PBEsol run on Ag3SBr in R3, Te substituting for S, 1 in 7 finished: computed maximum bandgap in the neighbourhood of the Fermi energy = 0.520 eV, computed energy gap between occupied and unoccupied states = 0.520 eV; vs expt.: Ag3SBr (cubic anti-perovskite, Pm-3m): band gap 0.97 eV (film, photothermal deflection spectroscopy)
PBE run on CdGa4As4Se in Cm, Ge_Ga (site 2 of 4), sublattice concentration 1/12 finished: a = 7.188 Å, b lattice parameter = 4.147 Å, unit-cell parameter c = 17.12 Å, mean distance between the dopant and its 4 nearest neighbours = 2.542 Å, per-atom volume change ΔV/V0 = 1.146 %
PBE run on Au2ClBr in I41md, neutral V_Cl, -2.4% biaxial (001) strain, 32-atom supercell, elemental reference states finished: E_form = 1.90 eV
LDA run on breithauptite (NiSb) in P63/mmc, (10-10) surface, 13.6 Å film finished: average DOS within approximately ±0.2 eV of the Fermi level = 0.600 states/eV per atom
PBE+D3(BJ) run on tsumoite (BiTe), neutral V_Bi (site 2 of 3), calculated in a cell of 36 atoms finished: net μ_spin per cell = 1.014 μ_B, maximum atom-resolved spin moment = 0.056 μ_B
PBE+D3(BJ) run on InGaSSe in R3m, 2D sheet, thickness 1 layer finished: ionization potential (IP) = 5.81 eV
revPBE run on VSnH(11-20) surface in P-6m2, 6.5-Å-thick slab (remark: doubtful: it includes the strain energy of another functional's geometry) finished: E_surf = 1.07 J m⁻²
LDA run on Mg4S3Te in Amm2 finished: harmonic average of the effective mass of holes over crystal directions = 0.446 mₑ